Calculated properties

- Cu3SSe2 (P3m1): DFT (PBE) volume 19 Å³/atom
- TiReS3Te (P3m1): LAK density of states within about 0.2 eV of the Fermi level 0.648 states/eV per atom
- NaInSe2 (R-3m), [1-100] axis strained uniaxially by -1.2%: PET-OMat-S+D3(BJ) (machine-learned potential) (remark: without LO-TO splitting) highest zone-center phonon 207 cm-1
- CeLaCo2Si2 (P4mm), biaxial ε∥ = +0.5%, (001) plane: DFT (PBEsol) calculated band gap 0.0 eV
- Tl2SnTe3 (C2/m), biaxial ε∥ = +1.2%, (001) plane: rev-vdW-DF2 (remark: doubtful: the gap is so narrow that the bands may be crossed or inverted) calculated smallest direct gap 0.056 eV
- PbSnHf2O6 (P4/mmm), at a pressure of 3 GPa: DFT (PBEsol) lattice constant a 4.079 Å, lattice constant c 8.158 Å, density 9.529 g/cm³, mean distance to the nearest neighbour 2.207 Å, shortest distance from Sn to its first shell of neighbours 2.877 Å, longest distance from Sn to its first shell of neighbours 2.884 Å
- LiPtGa2 (Fm-3m): DFT (PBEsol) volume 14 Å³/atom [observed: volume 13.87 Å³/atom (diffraction)]
- Sr2HfTaO6 (P4/mmm): SevenNet-0 (machine-learned potential) formation energy -3.1 eV/atom
- HfMnCuP (I41/amd): DFT (PBE) formation energy -0.6 eV/atom
- cubic perovskite MgTiO3: AM05 electron effective mass 0.32 m_e
- RuCoSi2 (P4/mmm), at a pressure of 9 GPa: DFT-LDA calculated band gap 0.0 eV
- NiSi (Pmmn), [100] axis strained uniaxially by -2.25%: r2SCAN meta-GGA longest distance from Si to its first shell of neighbours 2.366 Å, mean transverse strain 0.808 %
- Co2NiCu (Cm): EAM (force field) shear modulus (Hill average) 67.38 GPa, Young's modulus (Hill average) 177.9 GPa, Poisson's ratio (Hill average) 0.320, longitudinal speed of sound in a polycrystal 5.366 km/s, transverse speed of sound in a polycrystal 2.759 km/s, elastic Debye temperature 410.4 K
- 1T-HfS2: PBE+D3(BJ) calculated smallest direct gap 1.792 eV
- Co2AgCu3 (Pm): RPBE magnetic moment 0.6 μB/atom
- PbSb2Te4, two-dimensional crystal: HSE06 hybrid DFT electron affinity 4.2 eV